First-principles data

InGaAsSb in Cm | DFT-PBE | lattice constant a: 16.30 Å | lattice constant b: 4.364 Å | lattice constant c: 10.45 Å | density: 5.309 g/cm³ | mean distance to the nearest neighbour: 2.612 Å | β of the conventional cell: 105.8 °
RbOH in Cmcm | DFT-PBE | lattice constant a: 4.219 Å | lattice constant c: 4.218 Å | density: 3.070 g/cm³ | mean distance to the nearest neighbour: 1.574 Å | shortest distance from Rb to its first shell of neighbours: 2.773 Å [lab value: density = 3.203 g/cm³ (B33)]
FeCo2NiB4 in Pm, at a pressure of 16 GPa | DFT-PBE | lattice constant a: 3.879 Å | lattice constant b: 3.008 Å | lattice constant c: 5.107 Å | density: 7.682 g/cm³ | mean distance to the nearest neighbour: 1.935 Å | shortest distance from Fe to its first shell of neighbours: 2.058 Å
Sr2Zr2P3Cl3 in Amm2, at a pressure of 1 GPa | DFT-PBE | lattice constant a: 6.117 Å | lattice constant b: 6.211 Å | lattice constant c: 12.75 Å | density: 3.819 g/cm³ | mean distance to the nearest neighbour: 2.658 Å | shortest distance from P to its first shell of neighbours: 2.270 Å
MnCoF4 in Cmmm, +1.6% uniaxial strain along [100] | DFT-PBEsol | lattice constant a: 6.814 Å | lattice constant b: 6.713 Å | lattice constant c: 3.184 Å | density: 4.329 g/cm³ | mean distance to the nearest neighbour: 2.038 Å | shortest distance from F to its first shell of neighbours: 2.022 Å
Cu6Sn5 in C2/c, -1.5% isotropic strain within the (001) plane | DFT (r2SCAN) | lattice constant a: 10.83 Å | lattice constant b: 7.172 Å | lattice constant c: 9.942 Å | density: 8.470 g/cm³ | mean distance to the nearest neighbour: 2.571 Å | shortest distance from Cu to its first shell of neighbours: 2.491 Å [lab value: Cu6Sn5 (C2/c): a = 11.022, b = 7.282, c = 9.827 Å (on the paper's own axes); unstrained Cu6Sn5 (η, P63/mmc): density = 8.28 g/cm³ (298 K)]
aluminum monoxycarbide in P-6m2 | DFT (LDA) | lattice constant a: 3.417 Å | lattice constant c: 4.025 Å | density: 3.344 g/cm³ | mean distance to the nearest neighbour: 1.973 Å [lab value: Al2CO (wurtzite, P63mc): density = 3.09 g/cm³ (X-ray density)]
η2-AlCu in C2/m | DFT (LDA) | lattice constant a: 11.82 Å | lattice constant b: 4.017 Å | lattice constant c: 6.767 Å | density: 5.703 g/cm³ | mean distance to the nearest neighbour: 2.418 Å | β of the conventional cell: 124.9 ° [lab value: density = 5.31 g/cm³ (η)]
ZnO in F-43m | DFT-PBE | lattice constant a: 4.613 Å | density: 5.508 g/cm³ | mean distance to the nearest neighbour: 1.997 Å [lab value: a = 4.47 Å (zinc-blende); ZnO (zincite, P63mc): density = 5.6 g/cm³]
indium monoselenide, 2D sheet | DFT-PBEsol | lattice constant a: 3.997 Å | mean distance to the nearest neighbour: 2.642 Å | height between the outermost atoms: 5.345 Å
WMo3S8 in Pmm2 | PBE+D3(BJ) | lattice constant a: 3.150 Å | lattice constant b: 12.08 Å | lattice constant c: 5.456 Å | density: 5.822 g/cm³ | mean distance to the nearest neighbour: 2.400 Å
TiTaNb2Ru4 in Amm2, at a pressure of 2 GPa | DFT (r2SCAN) | lattice constant a: 4.324 Å | lattice constant b: 6.574 Å | lattice constant c: 8.637 Å | density: 11.08 g/cm³ | mean distance to the nearest neighbour: 2.667 Å | shortest distance from Ta to its first shell of neighbours: 2.668 Å
Li2MgMn3O8 in R-3m, -1.6% isotropic strain within the (0001) plane | DFT-PBE | lattice constant a: 5.683 Å | lattice constant c: 14.79 Å | density: 3.987 g/cm³ | mean distance to the nearest neighbour: 1.916 Å | shortest distance from Mg to its first shell of neighbours: 2.059 Å | longest distance from Mg to its first shell of neighbours: 2.059 Å
lutetium niobate in P-4m2, at a pressure of 8 GPa | DFT-PBE | lattice constant a: 3.536 Å | lattice constant c: 5.288 Å | density: 8.335 g/cm³ | mean distance to the nearest neighbour: 2.070 Å | mean distance from the Lu site to its 4 nearest neighbours: 2.134 Å
MgZnW2O8 in P2, +3% isotropic strain within the (001) plane | DFT-PBE | lattice constant a: 4.880 Å | lattice constant b: 5.954 Å | lattice constant c: 4.883 Å | density: 6.853 g/cm³ | mean distance to the nearest neighbour: 1.891 Å | shortest distance from W to its first shell of neighbours: 1.808 Å
FeCo3Ni in R3m | DFT (r2SCAN) | lattice constant a: 2.490 Å | lattice constant c: 30.67 Å | density: 8.815 g/cm³ | mean distance to the nearest neighbour: 2.480 Å
Bi2SeTe2, sheet | DFT-PBE | lattice constant a: 4.349 Å | mean distance to the nearest neighbour: 3.045 Å | height between the outermost atoms: 7.438 Å | shortest distance from Bi to its first shell of neighbours: 2.906 Å | longest distance from Bi to its first shell of neighbours: 3.278 Å
Pb2NbRuO6 in P4/mmm, -2.25% biaxial strain in the (001) plane | DFT-PBE | lattice constant a: 3.962 Å | lattice constant c: 8.140 Å | density: 9.155 g/cm³ | mean distance to the nearest neighbour: 2.127 Å | shortest distance from Ru to its first shell of neighbours: 1.981 Å | longest distance from Ru to its first shell of neighbours: 2.067 Å
Mg3Al2N4 in C2/c, ε_[100] = -1.2%, uniaxial | DFT (r2SCAN) | lattice constant a: 9.746 Å | lattice constant b: 7.272 Å | lattice constant c: 5.441 Å | density: 3.150 g/cm³ | mean distance to the nearest neighbour: 1.973 Å | shortest distance from Mg to its first shell of neighbours: 2.153 Å [lab value: unstrained Mg3Al2N4 (hexagonal): density = 3.05 g/cm³]
SnSiO4 in Pc, +2% biaxial strain in the (001) plane | DFT (r2SCAN) | lattice constant a: 5.625 Å | lattice constant b: 8.173 Å | lattice constant c: 4.222 Å | density: 3.607 g/cm³ | mean distance to the nearest neighbour: 1.735 Å | shortest distance from Sn to its first shell of neighbours: 1.922 Å
Li2TaNbS6 in R3, -1% isotropic strain within the (0001) plane | DFT-PBE | lattice constant a: 6.251 Å | lattice constant c: 17.05 Å | density: 4.145 g/cm³ | mean distance to the nearest neighbour: 2.365 Å | shortest distance from Ta to its first shell of neighbours: 2.328 Å | longest distance from Ta to its first shell of neighbours: 2.599 Å
Pb4SnSeTe4 in Imm2, ε_[001] = +2.4%, uniaxial | DFT-PBE | lattice constant a: 4.528 Å | lattice constant b: 6.470 Å | lattice constant c: 23.50 Å | density: 7.414 g/cm³ | mean distance to the nearest neighbour: 3.123 Å | shortest distance from Sn to its first shell of neighbours: 3.113 Å
Sc4Mn2In5 in Ibam | DFT-PBE | lattice constant a: 9.093 Å | lattice constant b: 18.59 Å | lattice constant c: 5.615 Å
manganese molybdate in Cmmm, -0.5% isotropic strain within the (010) plane | DFT (LDA) | lattice constant a: 6.353 Å | lattice constant b: 6.568 Å | lattice constant c: 2.769 Å | density: 6.177 g/cm³ | mean distance to the nearest neighbour: 1.879 Å | shortest distance from Mo to its first shell of neighbours: 1.915 Å [lab value: unstrained MnMoO4 (monoclinic, C2/m): density = 4.05 g/cm³ (298 K)]